Calculated properties

Task: estimate the DFT-PBE result for a neutral O monovacancy (site 3 of 3) in θ-Al2O3 (30-atom cell).
Answer: mean radial shift ⟨Δr⟩ of the defect's first neighbours (negative if inward) -0.027 Å and maximum atomic displacement in the host lattice 0.198 Å

Q: What does DFT (r2SCAN) give for the (110) surface of GeSiO4 (C2221) (5.0 Å film)?
A: The average nearest-neighbour interatomic distance is 1.650 Å, the extent of the slab's atomic coordinates along the surface normal is 2.337 Å and the minimum atomic pair distance r_min is 1.615 Å.

Q: What does DFT-PBE give for Ni6Cd2HgPb3 (P-6m2)?
A: The mass density is 10.55 g/cc, the average nearest-neighbour interatomic distance is 2.669 Å, the a is 5.305 Å, the lattice parameter c is 9.032 Å, the mean interatomic distance between cadmium and its 9 nearest neighbouring atoms is 2.840 Å and the mean interatomic distance between mercury and its 9 nearest neighbouring atoms is 2.836 Å.

Q: What does DFT-PBEsol give for the (010) surface of HfZrS4 (P21/m) (3.8 Å film)?
A: The ionization energy is 6.41 eV.

Q: What does DFT-PBEsol give for a neutral Nb monovacancy in Li2TaNbO6 (R3) (40-atom cell)?
A: The net spin magnetic moment per cell is 5 μB and the maximum atom-resolved spin moment is 0.818 μB.

Q: What does DFT-PBE give for an atomically thin sheet of Hf3SSe2Te3 (remark: doubtful)?
A: The density of electronic states g(E) within roughly 0.4 eV on either side of the Fermi level is 0.177 states/eV per atom.

Q: What does optB86b-vdW give for BiSbNb2Cl16 (C2) (remark: doubtful: it includes the strain energy of another functional's geometry)?
A: The enthalpy of formation is -1.28 eV atom⁻¹.

Task: estimate the DFT-PBEsol result for the (0001) surface of Zr3C2 (R-3c) (8.0 Å film).
Answer: E_surf 1.21 J/m2

Task: estimate the DFT-PBEsol result for the (111) surface of Pd (Fm-3m) (11.2 Å film).
Answer: E_surf 1.65 J/m2
When Pd (fcc, Fm-3m) is measured, the mean surface energy is 2.1 J/m².

Q: What does DFT-PBEsol give for a (0001) film of Ag (about 7 Å thick, with Cu for the outermost Ag)?
A: The calculated band gap Eg is 0.00 eV.

Q: What does MACE-MPA-0 (machine-learned potential) give for L10 PdNi (P4/mmm)?
A: The V/N is 13.2 Å3/atom.

Q: What does DFT-PBE give for a neutral Ti-on-Si antisite (10-fold site) in TiNiSi4 (R-3m) (24-atom cell)?
A: The mean radial shift ⟨Δr⟩ of the defect's first neighbours (negative if inward) is 0.019 Å and the maximum atomic displacement in the host lattice is 0.196 Å.

Task: estimate the DFT (LDA) result for PbGe3 (Cmcm).
Answer: V/N 26.9 Å3/atom

Q: What does DFT-PBE give for InAlGa2O6 (R3) (remark: doubtful)?
A: The direction-averaged hole mass mh (harmonic mean) is 1.653 mₑ.

Q: What does HSE06@PBE give for KLiTaNbO6 (R3)?
A: The calculated band gap Eg is 4.59 eV.

Q: What does DFT-PBEsol give for an O substitutional on N (site 2 of 4) in Hf5ZrN6 (P2/m) (1 in 12)?
A: The a is 5.520 Å, the b lattice parameter is 3.184 Å, the lattice parameter c is 7.791 Å, the average nearest-neighbor distance at the 6-coordinate dopant site is 2.308 Å and the relative variation of the volume per atom is 0.080 %.

Task: estimate the DFT-PBEsol result for the (001) surface of MgAl4 (C2/m) (6.2 Å film).
Answer: average nearest-neighbour interatomic distance 2.863 Å, extent of the slab's atomic coordinates along the surface normal 5.072 Å and minimum atomic pair distance r_min 2.861 Å

Task: estimate the HSEsol result for SnGe7 (I-42m).
Answer: calculated ε(lowest unoccupied) − ε(highest occupied) 0.067 eV

Task: estimate the DFT-PBE result for Si4SnGe3 (P-43m).
Answer: highest Gamma-point phonon wavenumber of the calculated cell 383.6 cm⁻¹ and mixing energy relative to SiGe and SiSn in the F-43m structure 29.04 meV per atom

Task: estimate the hybrid DFT (HSE06) result for the (100) surface of In3P2As (I-4m2) (4.3 Å film).
Answer: calculated minimum direct band gap 2.373 eV

Task: estimate the DFT-PBEsol result for a neutral Au monovacancy in auricupride (AuCu3) (32-atom cell, Cu-rich).
Answer: E_f 1.58 eV

Task: estimate the rev-vdW-DF2 result for TiOBr (Pmmn).
Answer: V/N 17.9 Å3/atom
Measurements on TiOBr (Pmmn) find a volume of 18.77 Å³/atom (diffraction).

Task: estimate the PW91 result for the (11-20) surface of WC-type MoP (8.0 Å film).
Answer: work function 4.56 eV

Task: estimate the DFT (r2SCAN) result for the (001) surface of tetragonal rutile SnO2 (6.4 Å film).
Answer: E_surf 2.01 J/m2